Computed values

With r²SCAN+rVV10, we obtain for TlCs4Cl6 in P4/mnc a magnetic moment per atom of 0.0 μB/atom. Calculations on antifluorite dimagnesium carbide with r2SCAN yield a magnetic moment per atom of 0.0 μB/atom. With r²SCANh, we obtain for NaAlH4 in P21/c a mean atomic volume of 10 Å3/atom. In the lab, NaAlH4 (I41/a) shows a volume of 11.92 Å³/atom (diffraction). With PET-MAD, harmonic, on a structure that the potential relaxed and DFT didn't, we obtain for SnZn2Zr2 in Cmmm a wavenumber of the lowest-lying q = 0 optical phonon computed with an ML potential (negative for an unstable mode) of 87 cm^-1, a ML-potential frequency of the top Gamma-point phonon excluding the LO shift of 246 cm^-1, a MLIP-predicted frequency of the softest cell-doubling mode (negative for an unstable mode) of 22 cm^-1, a MLIP minimum phonon frequency ω_min (negative if imaginary, otherwise 0) of 0 cm^-1, a highest phonon frequency from a machine-learned interatomic potential of 246 cm^-1 and a mean phonon frequency ⟨ω⟩ (MLIP) of 145 cm^-1.